Relaxed structures from a DFT study of interstitial Ta in Sb2S3 (Pnma)

They can include metastable forms and reference structures, such as a clean host or a free molecule. Learned potentials proposed many of the starting structures, and made any amorphous part.

A periodic cell (S72Sb48Ta, charge +3), relaxed in r2SCAN+rVV10:
121
Lattice="0 11.4668 -11.2231 0 -11.4668 -11.2231 -11.522 0 -11.2231" pbc="T T T"
Ta -9.87 -1.588 -30.366
S -7.67 1.521 -27.057
Sb -9.656 -0.661 -26.879
S -7.693 -2.226 -26.233
Sb -9.607 2.631 -25.684
S -9.585 -5.208 -25.466
S -9.629 6.212 -25.468
S -9.614 0.348 -24.513
S -5.712 0.468 -24.249
Sb -9.618 -3.236 -23.871
Sb -5.84 -3.116 -23.89
S -11.485 3.374 -23.537
S -7.697 3.358 -23.543
S -11.501 -8.051 -23.393
S -7.677 -4.333 -22.654
Sb -3.745 1.13 -22.518
Sb -7.532 1.147 -22.447
Sb -9.568 4.505 -21.684
Sb -5.723 4.51 -21.702
Sb -9.594 -6.919 -21.633
S -9.31 9.891 -21.486
S -9.622 -1.477 -21.363
S -5.883 -1.438 -21.41
S -2.074 -1.36 -21.436
S -5.798 2.178 -20.793
S -1.937 2.246 -20.71
S -9.591 2.252 -20.716
Sb -7.384 8.529 -20.695
S -9.614 -9.184 -20.631
Sb -3.82 -2.71 -20.367
Sb -7.712 -2.601 -20.158
Sb -11.492 -2.586 -20.074
S -3.912 5.129 -19.951
S -7.662 5.151 -19.972
S -7.673 -6.26 -19.889
S -3.754 -6.303 -19.91
S -11.479 5.165 -19.944
S -7.704 -0.557 -18.597
S -3.881 -0.617 -18.578
S -11.498 -0.543 -18.569
S -0.105 -0.277 -18.625
S -7.864 10.974 -18.642
Sb -7.682 -8.317 -18.397
Sb -7.689 3.164 -18.355
Sb -0.024 3.191 -18.368
Sb -11.478 3.151 -18.328
Sb -3.868 3.165 -18.295
S -9.686 7.965 -17.934
S -5.789 -3.499 -17.755
S -5.818 8.015 -17.817
S -9.618 -3.487 -17.745
S -1.869 -3.418 -17.697
S -5.718 -7.189 -17.151
S -9.614 -7.176 -17.134
S -1.854 -7.157 -17.107
S -9.576 4.304 -17.127
S -5.8 4.318 -17.112
S -1.984 4.321 -17.132
Sb -9.592 -1.165 -16.879
Sb -5.75 -1.164 -16.899
Sb -5.848 10.274 -16.896
Sb -2.052 -1.134 -16.823
Sb -7.639 -4.586 -16.111
Sb -3.798 -4.574 -16.088
Sb -3.92 6.952 -16.115
Sb -0.03 -4.523 -16.013
Sb -7.713 6.906 -15.97
S -3.783 -10.004 -15.778
S -7.69 1.437 -15.785
S -11.478 1.451 -15.788
S -3.883 1.478 -15.759
S -0.04 1.552 -15.797
S -3.816 -2.284 -15.08
S -3.931 9.242 -15.123
S -7.68 -2.373 -14.997
S -11.52 -2.353 -14.936
S -0.008 -2.252 -14.913
Sb -5.725 -8.934 -14.458
Sb -1.88 -8.898 -14.514
Sb -9.584 2.526 -14.5
Sb -5.793 2.555 -14.488
Sb -1.974 2.565 -14.405
S -5.685 -5.241 -14.325
S -1.865 -5.185 -14.286
S -5.838 6.328 -14.296
S -2.034 6.272 -14.297
Sb -9.599 -3.077 -13.083
S -1.847 -10.957 -13.019
S -9.58 0.517 -12.958
S -5.808 0.514 -12.987
S -1.975 0.494 -12.987
Sb -5.63 -3.188 -12.92
Sb -2.015 8.341 -12.909
Sb -1.89 -3.193 -12.681
S -3.817 -8.069 -12.281
S -3.862 3.43 -12.241
S -7.683 3.449 -12.145
S -7.563 -4.304 -11.631
S -0.085 7.274 -11.593
S -3.792 -4.33 -11.518
S -3.917 7.2 -11.504
S -0.001 -4.345 -11.445
Sb -3.912 1.156 -11.288
Sb -0.003 -10.316 -11.2
Sb -7.705 1.167 -11.164
Sb -0.119 1.207 -11.171
Sb -1.895 -6.944 -10.447
Sb -5.797 4.524 -10.418
Sb -1.922 4.595 -10.407
S -5.569 -1.424 -10.212
S -1.859 -1.455 -10.123
S -1.855 2.243 -9.535
S -5.737 2.273 -9.416
Sb -0.709 8.188 -9.28
Sb -3.749 -2.577 -8.891
S -0.041 -6.262 -8.686
S -3.821 -0.533 -7.365
Sb -3.807 3.165 -7.1
S -1.91 -3.44 -6.521
Sb -2.005 -1.138 -5.616
Sb -0.021 -4.602 -4.78

A periodic cell (S72Sb48Ta, charge +3), relaxed in r2SCAN+rVV10:
121
Lattice="0 11.4668 -11.2231 0 -11.4668 -11.2231 -11.522 0 -11.2231" pbc="T T T"
Sb -11.48 3.22 -29.63
Sb -9.733 -1.061 -28.12
S -11.452 1.469 -27.063
S -7.675 1.514 -26.939
S -11.472 -2.252 -26.388
S -7.695 -2.194 -26.376
Sb -9.611 2.579 -25.694
S -9.554 -5.134 -25.503
S -9.688 6.313 -25.524
S -9.59 0.541 -24.192
S -5.781 0.581 -24.182
Sb -9.601 -3.121 -23.852
Sb -5.788 -3.139 -23.913
S -11.479 -8.02 -23.389
S -7.72 3.483 -23.379
S -7.689 -4.305 -22.684
S -11.52 -4.243 -22.727
S -7.688 7.233 -22.739
Sb -11.508 1.209 -22.407
Sb -7.705 1.192 -22.441
Sb -3.865 1.223 -22.442
Sb -9.493 -6.95 -21.703
Sb -9.677 4.569 -21.712
Sb -5.797 4.639 -21.626
S -5.786 -1.446 -21.402
S -2.011 -1.432 -21.43
S -9.603 -1.477 -21.327
S -9.715 9.984 -21.34
S -9.524 -9.236 -20.709
S -9.675 2.29 -20.709
S -1.901 2.329 -20.67
S -5.776 2.363 -20.659
Sb -3.889 -2.557 -20.159
Sb -7.694 -2.583 -20.123
S -7.565 -6.361 -19.93
S -11.437 -6.238 -19.939
S -3.817 5.218 -19.896
S -7.739 5.254 -19.923
S -3.831 -6.262 -19.834
Sb -7.887 8.943 -19.817
S -7.643 -0.528 -18.607
S -3.876 -0.547 -18.608
S -0.124 -0.499 -18.635
S -7.715 11.1 -18.594
Sb -3.844 3.146 -18.481
Sb -7.723 3.231 -18.409
Sb -7.659 -8.314 -18.275
S -9.579 8.16 -18.01
S -5.703 8.333 -17.962
S -9.668 -3.368 -17.91
S -5.769 -3.454 -17.784
S -1.968 -3.452 -17.79
S -5.776 4.275 -17.164
S -1.897 4.286 -17.173
S -9.575 -7.125 -17.135
S -9.616 4.341 -17.117
S -5.802 -7.128 -17.043
S -1.86 -7.126 -17.038
Sb -9.532 -1.116 -16.857
Sb -5.767 -1.153 -16.835
Sb -1.958 -1.148 -16.85
Sb -5.909 10.466 -16.684
Sb -3.903 -4.531 -16.167
Sb -0.086 -4.56 -16.055
Sb -7.718 -4.561 -16.025
Sb -3.826 7.004 -16.027
S -3.835 1.501 -15.883
Sb -7.706 6.898 -15.906
S -7.742 1.443 -15.837
S -3.846 -9.836 -15.625
S -7.73 -2.274 -15.084
S -3.858 -2.322 -15.056
S -3.896 9.271 -15.051
Sb -5.793 2.613 -14.705
Sb -1.891 2.647 -14.714
Sb -9.597 2.546 -14.479
Sb -5.775 -8.79 -14.383
Sb -1.903 -8.802 -14.384
S -5.831 -5.211 -14.334
S -1.851 -5.19 -14.343
S -5.802 6.3 -14.286
S -1.975 6.309 -14.339
S -5.815 0.453 -13.256
S -1.834 0.5 -13.261
S -1.933 -10.892 -12.957
S -9.611 0.51 -12.958
Sb -5.776 -3.185 -12.876
Sb -1.893 -3.166 -12.864
Sb -9.62 -3.146 -12.681
Sb -1.967 8.329 -12.716
S -3.824 3.412 -12.418
S -3.843 -7.975 -12.197
S -7.605 3.376 -12.173
S -0.056 3.471 -12.191
Sb -3.834 1.071 -11.951
S -3.795 -4.235 -11.636
S -3.881 7.146 -11.535
S -0.068 7.167 -11.507
Sb -0.028 -10.3 -11.205
Sb -7.756 1.139 -11.181
Sb -1.865 -6.861 -10.415
Sb -5.658 4.353 -10.323
Sb -1.955 4.444 -10.327
S -5.624 -1.342 -10.173
S -1.828 -1.185 -10.227
S -1.983 2.11 -9.367
Ta -3.741 -0.125 -9.349
S -5.626 2.029 -9.348
Sb -0.108 8.901 -8.932
Sb -4.164 -2.891 -8.82
Sb -0.017 -2.482 -8.698
S -0.084 5.16 -8.688
S -0.007 -0.429 -7.308
S -3.792 0.055 -7.072
Sb -0.006 3.169 -7.071
Sb -3.83 3.217 -6.994
S -2.004 -3.291 -6.611
Sb -1.821 -1.122 -5.428
Sb -0.016 -4.538 -4.81
S -0.01 1.488 -4.485
S -0.014 -2.241 -3.854

A periodic cell (S36Sb24Ta, charge +1), relaxed in r2SCAN+rVV10 with forces of up to 0.21 eV/Å left:
61
Lattice="0 0 -11.2231 0 -11.4668 0 -11.522 0 0" pbc="T T T"
Sb -9.607 -6.877 -10.489
Sb -5.773 -6.897 -10.445
Sb -1.914 -6.894 -10.446
S -9.651 -1.457 -10.153
S -5.748 -1.496 -10.155
S -1.948 -1.381 -10.17
S -9.62 -9.156 -9.527
S -5.776 -9.16 -9.478
S -1.949 -9.171 -9.501
Sb -3.82 -2.86 -9.358
Sb -7.65 -2.703 -8.956
Sb -0.029 -2.589 -9.02
S -7.707 -6.276 -8.728
S -3.846 -6.258 -8.7
S -0.012 -6.236 -8.727
S -7.725 -0.554 -7.543
S -11.355 -0.542 -7.367
S -3.765 -0.849 -7.289
Sb -11.493 -8.268 -7.211
Sb -7.717 -8.33 -7.207
Sb -3.836 -8.303 -7.16
S -5.957 -3.804 -6.821
S -9.566 -3.519 -6.55
S -2.03 -3.259 -6.421
Sb -5.718 -0.117 -6.011
S -9.609 -7.156 -5.941
S -5.79 -7.237 -5.944
S -1.864 -7.159 -5.933
Ta -4.31 -2.685 -5.676
Sb -9.372 -1.209 -5.673
Sb -1.492 -0.926 -5.492
Sb -7.86 -4.633 -4.814
Sb -0.147 -4.558 -4.806
S -0.037 -9.972 -4.571
S -7.77 -9.947 -4.567
S -3.838 -9.897 -4.552
Sb -3.955 -5.42 -4.514
S -11.497 -2.231 -3.864
S -7.631 -2.4 -3.802
S -3.897 -2.018 -3.488
Sb -9.65 -8.874 -3.27
Sb -5.792 -8.846 -3.285
Sb -1.929 -8.798 -3.28
S -9.746 -5.179 -3.056
S -1.921 -5.154 -2.971
S -5.821 -5.32 -2.861
S -9.632 -10.92 -1.782
S -5.808 -10.909 -1.807
S -1.934 -10.874 -1.806
Sb -5.849 -3.074 -1.753
Sb -1.873 -2.995 -1.62
Sb -9.589 -3.134 -1.518
S -3.875 -8.008 -1.061
S -7.705 -8.002 -1.017
S -0.026 -7.996 -1.012
S -3.78 -4.166 -0.379
S -7.729 -4.266 -0.321
S -0.023 -4.222 -0.267
Sb -3.87 -10.267 -0.083
Sb -7.724 -10.266 -0.04
Sb -0.027 -10.259 -0.032

A periodic cell (S36Sb24Ta, charge +1), relaxed in r2SCAN+rVV10 with forces of up to 0.18 eV/Å left:
61
Lattice="0 0 -11.2231 0 -11.4668 0 -11.522 0 0" pbc="T T T"
Sb -5.873 -6.902 -10.783
Sb -1.87 -6.919 -10.784
Sb -9.624 -6.838 -10.545
S -1.653 -1.187 -10.323
S -6.043 -1.202 -10.21
S -9.63 -1.477 -10.034
S -5.821 -9.166 -9.746
S -1.915 -9.159 -9.741
Ta -3.835 -1.915 -9.732
S -9.62 -9.113 -9.577
S -3.887 -6.475 -9.072
Sb -7.655 -2.712 -9.057
Sb -0.111 -2.658 -9.013
S -7.657 -6.235 -8.872
S -0.053 -6.23 -8.872
Sb -3.739 -4.041 -8.163
S -3.784 -0.962 -7.468
Sb -7.664 -8.248 -7.34
Sb -0.003 -8.239 -7.333
S -7.695 -0.634 -7.334
S -0.004 -0.627 -7.319
Sb -3.836 -8.316 -7.141
S -9.599 -3.583 -6.386
S -5.893 -3.583 -6.299
S -1.734 -3.544 -6.195
S -9.593 -7.15 -6.086
S -5.724 -7.087 -6.057
S -1.944 -7.075 -6.061
Sb -9.581 -1.221 -5.653
Sb -5.837 -1.242 -5.662
Sb -1.814 -1.196 -5.568
S -7.704 -9.991 -4.738
S -3.882 -9.961 -4.745
S -0.055 -9.969 -4.743
Sb -11.411 -4.606 -4.613
Sb -7.689 -4.603 -4.639
Sb -3.786 -4.598 -4.543
S -7.683 -2.282 -3.711
S -3.822 -2.291 -3.658
S -11.464 -2.287 -3.642
Sb -9.631 -8.928 -3.472
Sb -5.821 -8.885 -3.45
Sb -1.936 -8.87 -3.444
S -5.715 -5.153 -2.82
S -1.924 -5.201 -2.819
S -9.551 -5.13 -2.803
S -9.629 -10.943 -1.983
S -5.787 -10.911 -1.924
S -1.937 -10.902 -1.933
Sb -1.794 -2.991 -1.651
Sb -5.815 -2.926 -1.704
Sb -9.582 -3.004 -1.424
S -11.508 -7.961 -1.211
S -7.744 -7.988 -1.203
S -3.857 -7.992 -1.237
Sb -7.715 -10.245 -0.17
Sb -3.866 -10.245 -0.172
Sb -0.006 -10.238 -0.207
S -11.503 -4.159 -0.204
S -7.61 -4.13 -0.196
S -3.836 -3.756 -0.089

A periodic cell (S36Sb24Ta, charge -1), relaxed in r2SCAN+rVV10:
61
Lattice="0 0 -11.2231 0 -11.4668 0 -11.522 0 0" pbc="T T T"
Sb -0.068 -10.222 -11.209
Sb -9.602 -6.947 -10.531
Ta -3.879 -8.489 -10.409
Sb -2.053 -6.222 -10.335
Sb -5.578 -6.117 -10.248
S -1.88 -1.561 -10.174
S -5.836 -1.546 -10.153
S -9.62 -1.441 -10.196
S -9.606 -9.217 -9.538
S -2.04 -9.44 -9.297
S -5.694 -9.402 -9.224
Sb -11.486 -2.631 -8.915
Sb -7.754 -2.628 -8.923
Sb -3.858 -2.636 -8.886
S -7.668 -6.305 -8.704
S -0.019 -6.339 -8.735
S -3.791 -6.108 -8.467
S -11.505 -0.577 -7.423
S -7.719 -0.572 -7.416
S -3.844 -0.568 -7.42
Sb -7.601 -8.352 -7.215
Sb -0.008 -8.347 -7.138
Sb -3.802 -8.521 -6.866
S -9.595 -3.46 -6.563
S -5.753 -3.435 -6.643
S -1.917 -3.441 -6.641
S -9.609 -7.177 -5.962
S -5.736 -7.195 -5.937
S -1.876 -7.181 -5.897
Sb -5.787 -1.162 -5.681
Sb -1.911 -1.171 -5.677
Sb -9.603 -1.147 -5.635
Sb -7.686 -4.547 -4.853
Sb -11.486 -4.543 -4.845
Sb -3.828 -4.528 -4.799
S -11.508 -10.038 -4.561
S -7.751 -10.044 -4.563
S -3.866 -9.924 -4.521
S -7.652 -2.258 -3.92
S -0.024 -2.255 -3.903
S -3.836 -2.243 -3.888
Sb -9.617 -8.903 -3.366
Sb -5.809 -8.816 -3.168
Sb -1.933 -8.818 -3.173
S -9.576 -5.123 -3.102
S -5.756 -5.12 -3.077
S -1.897 -5.136 -3.077
S -5.826 -11.021 -1.924
S -1.897 -11.007 -1.899
S -9.632 -10.888 -1.716
Sb -1.834 -3.081 -1.568
Sb -9.569 -3.043 -1.593
S -3.87 -7.878 -1.501
Sb -5.78 -3.07 -1.549
S -7.619 -7.997 -0.993
S -0.106 -7.979 -0.967
S -11.42 -4.218 -0.365
Sb -3.881 -11.152 -0.33
S -7.7 -4.234 -0.344
S -3.811 -4.182 -0.315
Sb -7.719 -10.244 -0.034

A periodic cell (S36Sb24Ta, charge -3), relaxed in r2SCAN+rVV10 with forces of up to 0.11 eV/Å left:
61
Lattice="0 0 -11.2231 0 -11.4668 0 -11.522 0 0" pbc="T T T"
Sb -9.779 -6.916 -10.577
Sb -2.155 -6.849 -10.399
Sb -5.854 -5.919 -10.114
S -2.033 -1.238 -10.065
S -9.673 -1.364 -10.041
S -5.559 -1.389 -9.935
S -2.046 -9.337 -9.697
S -9.528 -9.175 -9.622
S -5.642 -9.464 -9.53
Ta -3.894 -10.967 -9.258
Sb -4.281 -3.578 -9.234
S -0.181 -6.362 -8.918
Sb -0.114 -2.43 -8.855
Sb -7.868 -2.5 -8.699
S -7.797 -6.011 -8.584
S -3.795 -6.451 -8.541
Sb -2.949 -9.228 -7.258
S -3.911 -0.961 -7.27
S -0.068 -0.451 -7.323
S -7.679 -0.444 -7.285
Sb -7.584 -8.12 -6.918
Sb -0.096 -8.416 -6.762
S -9.588 -3.32 -6.759
S -5.84 -3.474 -6.461
S -1.82 -3.408 -6.421
S -9.502 -7.018 -5.844
S -5.907 -6.867 -5.713
S -1.49 -6.786 -5.607
Sb -1.954 -1.022 -5.608
Sb -5.901 -1.163 -5.459
Sb -9.629 -1.102 -5.546
Sb -7.582 -4.769 -4.882
Sb -3.783 -4.52 -4.851
Sb -0.017 -4.635 -4.822
S -11.466 -9.971 -4.695
S -7.776 -9.975 -4.735
S -3.853 -9.795 -4.642
S -7.73 -2.27 -3.842
S -3.854 -2.257 -3.84
S -11.42 -2.227 -3.709
Sb -9.557 -8.898 -3.378
Sb -5.748 -8.663 -3.151
Sb -2.128 -8.63 -3.175
S -5.762 -5.104 -3.07
S -1.867 -5.041 -3.051
S -9.568 -5.273 -2.897
S -5.896 -10.974 -2.065
S -1.759 -10.903 -2.046
S -9.612 -10.951 -1.9
Sb -9.643 -3.129 -1.729
Sb -5.813 -2.98 -1.702
S -3.907 -7.902 -1.59
Sb -1.827 -2.916 -1.634
S -7.615 -8.044 -1.096
S 0 -8.008 -1.038
Sb -3.826 -0.264 -0.814
S -3.792 -4.195 -0.461
S -0.03 -4.053 -0.287
Sb -11.434 -10.33 -0.168
S -7.552 -4.028 -0.233
Sb -7.551 -10.221 -0.004

A periodic cell (S36Sb24Ta, charge +5), relaxed in r2SCAN+rVV10 with forces of up to 0.11 eV/Å left:
61
Lattice="0 0 -11.2231 0 -11.4668 0 -11.522 0 0" pbc="T T T"
Sb -3.835 -10.107 -10.941
Sb -5.745 -6.833 -10.579
Sb -1.921 -6.816 -10.506
Sb -9.55 -6.763 -10.433
S -5.794 -1.46 -10.229
S -1.936 -1.461 -10.245
S -9.634 -1.353 -10.083
S -9.604 -9.269 -9.684
S -5.731 -9.115 -9.48
S -1.94 -9.129 -9.467
Sb -3.861 -2.569 -9.007
Sb -7.689 -2.541 -8.926
Sb -0.026 -2.532 -8.927
S -7.72 -6.291 -8.754
S -3.841 -6.145 -8.781
S -11.452 -6.303 -8.749
S -3.852 -0.484 -7.513
Sb -3.778 -8.18 -7.392
S -7.622 -0.499 -7.35
S -0.103 -0.483 -7.344
Sb -7.724 -8.268 -7.078
Sb -11.484 -8.238 -7.049
S -5.68 -3.469 -6.567
S -9.608 -3.396 -6.577
S -2.001 -3.463 -6.543
S -1.906 -7.096 -5.975
S -9.577 -7.069 -5.878
S -5.779 -7.147 -5.938
Sb -5.8 -1.16 -5.827
Sb -1.932 -1.139 -5.834
Sb -9.621 -1.228 -5.418
Sb -3.773 -4.73 -4.862
Sb -11.463 -4.526 -4.851
S -3.886 -9.805 -4.798
Sb -7.666 -4.528 -4.845
S -7.715 -9.895 -4.604
S -11.501 -9.84 -4.528
S -7.664 -2.235 -3.877
S -0.022 -2.242 -3.865
Sb -5.846 -8.661 -3.518
S -3.838 -2.491 -3.543
Ta -3.873 -0.188 -3.395
Sb -9.583 -8.751 -3.279
Sb -1.77 -8.701 -3.186
S -5.781 -5.251 -3.089
S -1.874 -5.263 -3.088
S -9.587 -5.163 -3.09
S -5.619 -11.075 -2.067
S -2.08 -11.082 -2.058
S -9.566 -10.903 -1.82
Sb -9.602 -3.172 -1.578
Sb -5.81 -3.274 -1.468
Sb -1.856 -3.267 -1.446
S -0.126 -8.094 -1.175
S -7.573 -8.029 -1.103
S -3.831 -7.983 -0.972
S -3.827 -4.337 -0.253
S -11.433 -4.321 -0.217
S -7.756 -4.313 -0.219
Sb -11.341 -10.307 -0.047
Sb -7.769 -10.228 -0.025

A periodic cell (S72Sb48Ta, charge +5), relaxed in r2SCAN+rVV10 with forces of up to 0.13 eV/Å left:
121
Lattice="0 11.4668 -11.2231 0 -11.4668 -11.2231 -11.522 0 -11.2231" pbc="T T T"
Sb -11.396 3.163 -29.567
Sb -9.582 -1.221 -27.984
S -7.559 1.447 -27.031
S -11.374 1.557 -26.971
S -7.719 -2.284 -26.314
Sb -9.426 2.621 -25.763
S -9.636 -5.225 -25.563
S -9.596 6.246 -25.577
S -9.427 0.515 -24.269
S -5.656 0.541 -24.227
Sb -9.625 -3.223 -24.057
Sb -5.762 -3.212 -24.082
S -7.607 3.437 -23.426
S -7.7 -4.274 -22.765
S -11.503 7.159 -22.756
S -11.489 -4.369 -22.713
S -7.759 7.085 -22.705
Sb -11.24 1.119 -22.516
Sb -7.543 1.138 -22.521
Sb -3.85 1.184 -22.43
Sb -5.725 4.557 -21.754
Sb -9.559 -6.877 -21.71
Sb -9.583 4.601 -21.623
S -5.759 -1.479 -21.495
S -1.914 -1.48 -21.495
S -9.612 -1.413 -21.387
S -9.62 10.053 -21.375
S -9.503 -9.237 -20.8
S -9.705 2.193 -20.845
S -5.742 2.329 -20.654
S -1.923 2.393 -20.552
Sb -3.833 -2.594 -20.258
Sb -7.678 -2.576 -20.244
Sb -7.684 8.93 -20.103
S -7.613 -6.295 -19.991
S -3.842 -6.299 -20.009
S -11.35 -6.303 -19.939
S -7.814 5.159 -19.922
S -3.869 5.338 -19.928
S -3.848 -0.516 -18.771
Sb -3.675 3.214 -18.763
S -7.631 -0.512 -18.657
S -0.072 -0.506 -18.634
S -7.667 10.944 -18.593
Sb -7.613 -8.266 -18.371
Sb -7.828 3.143 -18.356
S -5.686 -3.501 -17.858
S -9.589 -3.447 -17.88
S -9.638 8.043 -17.851
S -2.016 -3.48 -17.827
S -5.771 7.991 -17.847
S -1.983 -7.155 -17.157
S -5.68 -7.143 -17.166
S -1.794 4.245 -17.241
S -9.468 -7.144 -17.12
Sb -5.828 -1.205 -17.105
Sb -1.889 -1.174 -17.087
S -9.725 4.296 -17.1
S -6.035 4.296 -17.104
Sb -5.753 10.285 -16.909
Sb -9.653 -1.247 -16.785
Sb -3.858 -4.753 -16.078
Sb -7.712 -4.57 -16.076
Sb -0.002 -4.549 -16.079
S -3.972 1.656 -16.07
Sb -7.697 6.912 -16.119
Sb -3.836 6.879 -16.131
S -3.829 -10.036 -15.832
S -7.822 1.482 -15.785
S -7.658 -2.275 -15.16
S -11.505 -2.311 -15.139
S -0.045 -2.264 -15.136
S -3.838 9.099 -15.09
Sb -5.936 2.865 -14.901
S -3.86 -2.491 -14.812
Ta -3.944 -0.181 -14.663
Sb -5.696 -8.887 -14.553
Sb -1.962 -8.901 -14.565
Sb -9.715 2.632 -14.547
Sb -1.668 2.697 -14.416
S -5.806 6.223 -14.366
S -1.877 6.193 -14.377
S -5.792 -5.275 -14.323
S -1.923 -5.261 -14.324
S -2.1 0.342 -13.362
S -5.632 0.306 -13.291
S -1.972 -10.932 -13.028
S -9.717 0.538 -13.029
Sb -9.6 -3.231 -12.809
Sb -1.918 8.222 -12.85
Sb -5.83 -3.286 -12.704
Sb -1.891 -3.28 -12.699
S -0.059 3.306 -12.479
S -7.647 3.401 -12.344
S -3.818 3.433 -12.276
S -0.076 -8.011 -12.161
S -3.806 -7.971 -12.123
S -3.839 7.142 -11.588
S -3.858 -4.347 -11.493
Sb -0.054 -10.366 -11.38
Sb -7.866 1.23 -11.208
Sb -3.823 1.325 -11.023
Sb -5.766 4.58 -10.569
Sb -1.832 -6.833 -10.463
Sb -1.99 4.591 -10.49
S -5.78 -1.48 -10.208
S -1.932 -1.471 -10.214
S -5.731 2.271 -9.564
S -1.928 2.256 -9.565
Sb -3.853 -2.566 -8.964
Sb -0.006 8.892 -9.001
Sb -0.016 -2.538 -8.889
S -0.038 5.154 -8.73
S -3.854 -0.536 -7.426
S -0.039 -0.525 -7.38
Sb -3.833 3.141 -7.188
Sb -0.066 3.175 -7.124
S -1.933 -3.475 -6.629
Sb -1.944 -1.185 -5.678
Sb -0.004 -4.586 -4.927
S -0.062 1.458 -4.582

A periodic cell (S36Sb24Ta, charge +5), relaxed in r2SCAN+rVV10 with forces of up to 0.35 eV/Å left:
61
Lattice="0 0 -11.2231 0 -11.4668 0 -11.522 0 0" pbc="T T T"
Sb -7.682 -10.262 -11.147
Sb -9.508 -6.841 -10.466
Sb -5.812 -6.848 -10.457
S -9.619 -1.385 -10.215
S -5.819 -1.38 -10.218
S -1.955 -1.349 -10.172
S -9.666 -9.111 -9.511
S -5.678 -9.115 -9.491
S -1.896 -9.04 -9.434
Sb -7.709 -2.57 -9.083
Sb -3.86 -2.507 -8.972
Sb -0.041 -2.51 -8.964
S -7.671 -6.242 -8.717
S -11.443 -5.898 -8.655
S -3.877 -5.911 -8.646
Ta -1.896 -6.993 -8.484
Sb -7.665 -8.353 -7.258
S -7.702 -0.663 -7.316
S -11.497 -0.541 -7.304
S -3.909 -0.534 -7.313
Sb -4.023 -8.905 -6.757
Sb -11.284 -8.893 -6.744
S -1.936 -3.442 -6.673
S -9.641 -3.575 -6.528
S -5.747 -3.572 -6.544
S -1.863 -7.404 -6.103
S -5.752 -7.295 -5.959
S -9.554 -7.283 -5.934
Sb -9.595 -1.261 -5.605
Sb -5.806 -1.258 -5.611
Sb -1.939 -1.238 -5.607
Sb -3.956 -4.558 -4.959
Sb -11.418 -4.564 -4.921
Sb -7.689 -4.681 -4.768
S -11.435 -10.069 -4.474
S -7.683 -10.121 -4.522
S -3.958 -10.074 -4.484
S -7.688 -2.412 -3.779
S -3.821 -2.387 -3.82
S -0.052 -2.373 -3.821
Sb -9.48 -8.872 -3.295
Sb -5.881 -8.86 -3.307
Sb -1.911 -8.908 -3.092
S -9.63 -5.269 -3.08
S -5.739 -5.281 -3.093
S -1.912 -5.335 -2.813
S -1.92 -10.959 -1.794
S -9.588 -10.868 -1.709
S -5.751 -10.852 -1.712
Sb -5.771 -3.21 -1.668
Sb -9.583 -3.192 -1.649
Sb -1.919 -3.043 -1.641
S -3.813 -7.975 -1.182
S -0.025 -7.988 -1.218
S -7.668 -7.925 -0.91
Sb -1.913 -6.277 -0.457
S -7.681 -4.286 -0.318
S -3.783 -4.196 -0.249
S -0.035 -4.175 -0.243
Sb -11.477 -10.223 -0.011
Sb -3.873 -10.232 -0.015

A periodic cell (S36Sb24Ta, charge +5), relaxed in r2SCAN+rVV10 with forces of up to 0.13 eV/Å left:
61
Lattice="0 0 -11.2231 0 -11.4668 0 -11.522 0 0" pbc="T T T"
Sb -11.48 -10.378 -11.215
Sb -7.754 -10.404 -11.195
Sb -3.842 -9.804 -10.849
Sb -9.594 -7.052 -10.506
Sb -5.823 -6.799 -10.355
Sb -1.853 -6.786 -10.364
S -9.628 -1.583 -10.158
S -5.523 -1.271 -10.144
S -2.125 -1.222 -10.115
S -9.608 -9.355 -9.523
S -5.744 -9.134 -9.392
S -1.925 -9.122 -9.411
Sb -11.459 -2.625 -8.77
Sb -7.775 -2.614 -8.786
S -7.741 -6.354 -8.661
S -11.461 -6.339 -8.669
S -3.835 -6.177 -8.63
Sb -3.857 -2.608 -8.612
S -7.644 -0.499 -7.47
S -0.057 -0.498 -7.447
S -3.841 -0.511 -7.305
Sb -11.499 -8.333 -7.059
Sb -3.829 -8.23 -7.082
Sb -7.671 -8.349 -7.042
S -9.608 -3.358 -6.982
S -5.721 -3.423 -6.682
S -1.953 -3.421 -6.646
S -9.581 -7.265 -5.821
S -5.781 -7.23 -5.783
S -1.859 -7.223 -5.777
Sb -9.62 -1.091 -5.785
Sb -5.795 -1.155 -5.614
Sb -1.913 -1.144 -5.595
Sb -3.843 -4.539 -4.991
Sb -11.504 -4.685 -4.798
Sb -7.715 -4.707 -4.8
S -3.845 -10.105 -4.659
S -7.698 -10.149 -4.485
S -0.006 -10.118 -4.483
S -7.778 -2.367 -4.026
S -11.421 -2.338 -4.018
S -3.857 -2.306 -3.899
Sb -5.72 -9.109 -3.286
Sb -1.976 -9.048 -3.32
Sb -9.602 -8.988 -3.204
S -5.786 -5.271 -3.178
S -1.899 -5.262 -3.168
S -9.603 -5.274 -3.086
Sb -6.065 -3.161 -1.913
Sb -1.632 -3.176 -1.869
S -5.619 -11.252 -1.756
S -2.037 -11.196 -1.768
S -9.601 -11.058 -1.701
Sb -9.601 -3.216 -1.463
S -7.613 -8.149 -0.968
S -0.059 -8.119 -0.986
S -3.844 -7.857 -0.994
Ta -3.775 -1.038 -0.553
S -3.827 -3.571 -0.546
S -7.668 -4.328 -0.337
S -0.011 -4.337 -0.318
